Calculated properties

| formula | space group | case | observed | theory | remark | result |
|---|---|---|---|---|---|---|
| orthorhombic Hf$_{2}$BN | Cmcm, orthorhombic | - | - | r2SCAN | - | shear modulus μ 148 GPa; elastic modulus 365 GPa |
| orthorhombic Rb$_{3}$Te(102) slab | Pnma, orthorhombic | - | - | r2SCAN | - | vacuum work function 2.15 eV |
| monoclinic HfTeS | C2/m, monoclinic | - | - | Boltzmann transport with scattering in proportion to the density of states (r2SCAN's bands fitted to HSE06's, with spin-orbit coupling) | - | S (n-type, 10²⁰ cm⁻³, 300 K, τ ∝ 1/DOS) -167 uV/K; p-type Seebeck coefficient S (10²⁰ cm⁻³, 300 K, DOS-proportional scattering) 57 uV/K |
| orthorhombic Ca$_{3}$YTe$_{4}$ | Cmmm, orthorhombic | - | - | r2SCAN+rVV10 | - | heat of formation -1.82 eV atom⁻¹ |
| CuBe2AlO4 | P-3m1 | - | - | r2SCAN+U | - | electronic dielectric constant 4.10; min. optical phonon freq. 124 cm-1; highest Γ-point phonon frequency including LO–TO splitting 1029 cm-1; wavenumber span over which the real part of the dielectric function ε$_{1}$ is negative, within 770 to 1250 cm⁻¹ 94 cm-1 |
| LaAlO3 | Imma | - | - | r2SCAN | - | net magnetization 0.00 μ_B/atom |
| orthorhombic SrIrO$_{3}$ | Cmcm, orthorhombic | - | - | HSE06 | - | cell volume per atom 12.2 Å³ per atom |
| Ba2Nb5V3O12 | Cmmm | - | - | r2SCAN | - | density ρ 6.64 g/cm3; energy relative to competing phases 16 meV/atom; cohesive energy 6.49 eV atom⁻¹; Fermi-level density of states 0.21 per eV per atom |
| trigonal BeGaNS | P3m1, trigonal | - | - | r2SCAN | - | cell volume per atom 12.7 Å³ per atom |
| cubic perovskite CsMgF$_{3}$ | - | - | - | r2SCAN, at 300 K with vibrations | - | r2SCAN volume at 300 K including vibrational effects 15.10 Å³ per atom |
| monoclinic Ga$_{5}$Al$_{3}$O$_{12}$ | Cm, monoclinic | - | - | HSE06 | - | cell volume per atom 10.0 Å³ per atom |
| In3TaS2 | R3m | - | - | r2SCAN+rVV10 | - | incompressibility 59 GPa |
| orthorhombic Zn$_{2}$PtO$_{4}$ | Imma, orthorhombic | temperature: 300 | - | r2SCAN | - | c-axis lattice thermal conductivity at 300 K from the Boltzmann transport equation with r2SCAN 17.71 W m⁻¹ K⁻¹ |
| LiInP2 | P-421m | - | - | G₀W₀@r2SCAN (with r2SCAN's spin-orbit coupling added) | - | calculated minimum direct band gap (G0W0+SOC) 2.49 eV; calculated G0W0+SOC direct–fundamental gap difference 0.64 eV |
| w-AlN | - | temperature: 300, grain: 20 | thermal conductivity 285 W/(m K) (hexagonal) | Boltzmann equation in PBEsol | - | average phonon thermal conductivity at 300 K from Boltzmann transport with the PBEsol functional 312.93 W m⁻¹ K⁻¹; lowest directional κ$_{L}$ at 300 K from the PBEsol phonon Boltzmann transport equation 288.20 W m⁻¹ K⁻¹; ratio of highest to lowest directional lattice thermal conductivity at 300 K from the Boltzmann transport equation with PBEsol 1.13; average phonon linewidth-to-frequency ratio at 300 K from the Boltzmann transport equation with PBEsol 0.21 %; κ$_{C}$/(κ$_{P}$ + κ$_{C}$) at T = 300 K (PBEsol phonon BTE) 0.03 %; PBEsol mean LTC in 20 nm grains at 300 K from Boltzmann transport theory 35.18 W m⁻¹ K⁻¹ |
| orthorhombic PbS | Pnma, orthorhombic | - | PbS (galena, Fm-3m): density 7.597 g/cm³ (298 K); PbS (rocksalt, Fm-3m): smallest direct gap 0.41 eV (300 K) | HSE06+D3 | - | calculated direct band gap 1.70 eV; density ρ 7.97 g/cm3; energy relative to competing phases 13 meV/atom |
| orthorhombic NaY$_{3}$Se$_{4}$ | Cmmm, orthorhombic | - | - | r2SCAN | - | density ρ 5.19 g/cm3; energy relative to competing phases -1 meV/atom; cohesive energy 4.95 eV atom⁻¹; Fermi-level density of states 0.34 per eV per atom |
| trigonal KBa$_{2}$SnBiH$_{2}$(CN$_{2}$) | P3m1, trigonal | - | - | r2SCAN+rVV10 | - | density ρ 4.40 g/cm3; energy relative to competing phases 139 meV/atom; cohesive energy 3.93 eV atom⁻¹ |
| rhombohedral SbSiSe$_{3}$ | R$\bar{3}$, rhombohedral | - | - | HSE06+D3 | - | calculated direct band gap 0.82 eV; density ρ 5.18 g/cm3; energy relative to competing phases 35 meV/atom |
| Ca2Hg11Pb5 | P3m1 | - | - | r2SCAN | - | density ρ 11.50 g/cm3; energy relative to competing phases 23 meV/atom; cohesive energy 1.47 eV atom⁻¹; Fermi-level density of states 0.35 per eV per atom |
| Bi3InTe4 | Pm | - | - | r2SCAN+rVV10 | - | plasma energy along the a direction 1.11 eV; Drude plasma frequency for E ∥ b 1.09 eV; ω$_{p}$,c 0.69 eV; plasma frequency maximized over polarization directions 1.11 eV |
| orthorhombic WB | - | - | - | r2SCAN | - | energy relative to competing phases 15 meV/atom; Fermi-level density of states 0.38 per eV per atom |
| monoclinic K$_{2}$NaSbSeS$_{3}$ | Cm, monoclinic | - | - | r2SCAN, of the electrons alone, at long wavelengths | - | birefringence 0.085; optical index n 2.034 |
| LiAlS2 | I-42d | temperature: 300 | - | Boltzmann equation in PET-MAD, on a structure that the potential relaxed and DFT didn't | - | average κ$_{L}$ at 300 K (MLIP, BTE) 19.74 W m⁻¹ K⁻¹; maximum directional lattice thermal conductivity κ$_{lat}$ at T = 300 K (BTE with MLIP force constants) 23.27 W m⁻¹ K⁻¹; lowest directional lattice thermal conductivity at 300 K from the Boltzmann transport equation with a machine-learning interatomic potential 17.97 W m⁻¹ K⁻¹; highest-to-lowest directional ratio of lattice thermal conductivity κ$_{l}$ at 300 K obtained by solving the BTE with a machine learning potential (MLP) 1.29; isotropic average of κ$_{l}$ at 300 K in the absence of isotopic disorder (MLFF-based Boltzmann transport calculation) 20.05 W m⁻¹ K⁻¹; mean relative phonon linewidth at 300 K (BTE, machine-learning potential) 0.78 % |
| tetragonal MgZn$_{4}$O$_{5}$ | I$\bar{4}$, tetragonal | bands: hse06, direction: fastest, kelvin: 600, field: 100, length: 50, alpha: 0.27 | - | ensemble Monte Carlo (on r2SCAN's valleys corrected by HSE06, with an input set by hand) | with an input chosen by hand | electron drift velocity at 100 kV/cm and 600 K 0.80 10⁷ cm/s; average electron energy at 100 kV/cm and 600 K 0.094 eV; average electron velocity over the first 50 nm at 100 kV/cm and 600 K 0.75 10⁷ cm/s; MC-simulated electron mobility μ$_{n}$ along the applied field at T = 600 K 95 cm2/V·s |
| trigonal Cs$_{2}$Au$_{6}$Br(11$\bar{2}$6) slab | P$\bar{3}$, trigonal | - | - | r2SCAN+rVV10 | - | specific surface energy 0.59 J m-2 |
| hexagonal TiO | P$\bar{6}$m2, hexagonal | - | TiO (Fm-3m): volume 9.89 Å³/atom (diffraction) | r2SCAN+U | - | cell volume per atom 9.7 Å³ per atom |
| orthorhombic Mo$_{2}$NH$_{2}$ | Fdd2, orthorhombic | - | - | r2SCAN | - | density ρ 8.39 g/cm3; energy relative to competing phases 305 meV/atom; cohesive energy 4.12 eV atom⁻¹; Fermi-level density of states 0.38 per eV per atom |
| tetragonal Ba$_{10}$O$_{9}$ | P4/mmm, tetragonal | - | - | r2SCAN+rVV10 | - | net magnetization 0.00 μ_B/atom |
| tetragonal Sr$_{2}$AgSc$_{2}$Ge$_{2}$VO$_{12}$ | I4$_{1}$/acd, tetragonal | - | - | TASK | - | calculated min. direct gap minus E$_{g}$ (TASK mGGA) 0.01 eV |
| RbAu5 | P6/mmm | - | - | r2SCAN | - | phonon-limited resistivity along the most conductive direction at 300 K 8.59 μΩ cm; ratio of the largest to the smallest principal resistivity 2.28; Ziman resistivity ρ$_{e}$-ph at T = 77 K (r²SCAN) 3.16 μΩ cm; temperature coefficient of the phonon-limited resistivity at 300 K in r2SCAN 0.339 % per K; Drude mean free time of electrons at 300 K from the r2SCAN functional 13.0 fs; ħω_p (r²SCAN) 5.23 eV |
| monoclinic CuTa$_{2}$O$_{6}$ | P2$_{1}$/c, monoclinic | - | - | r2SCAN+U | - | density ρ 8.41 g/cm3; energy relative to competing phases 21 meV/atom |